Calculated properties

* MgS (space group P63mc, no. 186), (10-10) surface plane, 3.4-Å-thick slab: HSE06@PBE calculated energy gap 4.6 eV
* Zr3CN2 (space group P-3m1), (10-10) surface, 8.5 Å film: GGA-PBEsol calculated energy gap 0.0 eV
* β-BeO, (001) surface plane, 6.7-Å-thick slab: PBE+D3 calculated energy gap 5.3 eV [observed: bulk BeO (wurtzite, P63mc): band gap 10.6 eV]
* ScInO3 (space group R3c), (11-20) surface, 10.8 Å film: HSE03 calculated energy gap 3.3 eV
* NiAs2 (space group C2/c, no. 15): HSE06 hybrid DFT calculated energy gap 1.0 eV [observed: NiAs2 (β, rammelsbergite, marcasite type, Pnnm): band gap 0.05 eV (ceramic, thermal gap, approximate, from data at 400-500 K, resistivity vs temperature)]
* TiO, (11-20) film, thickness ≈ 8 Å: GGA-PBEsol calculated energy gap 0.0 eV
* hexagonal close-packed Ni, (0001) surface plane, 14.1-Å-thick slab: GGA-PBE calculated energy gap 0.0 eV [observed: bulk Ni (Fm-3m): band gap 0 eV (a metal, no gap)]
* InP, (110) film, thickness ≈ 8 Å: HSE06@PBE calculated energy gap 1.8 eV
* ZnCd4S2Se3 (space group Imm2, no. 44), (100) surface plane, 4.2-Å-thick slab: GGA-PBEsol calculated energy gap 2.1 eV
* TiSrBaO4 (space group I4mm, no. 107), (100) surface plane, 9.8-Å-thick slab: GGA-PBE calculated energy gap 1.7 eV
* Mg3SSeTe (space group P3m1, no. 156): HSE06@PBE calculated energy gap 2.2 eV
* B3PN2 (space group Cmc21, no. 36): DFT-LDA calculated energy gap 2.9 eV
* kawazulite (Bi2Te2Se), sheet, 2-layer slab: PBE+D3 calculated energy gap 0.6 eV [observed: bulk Bi2Te2Se (R-3m): band gap 0.3 eV]
* In4NSbAs2 (space group P1, no. 1): GGA-PBEsol calculated energy gap 0.0 eV
* ordered Sc0.5Al0.5N (space group R-3m, no. 166), (10-10) surface plane, 3.5-Å-thick slab: GGA-PBEsol calculated energy gap 1.6 eV
* Al6Y3In2ScN12 (space group P31m, no. 157): PBE0 calculated energy gap 3.7 eV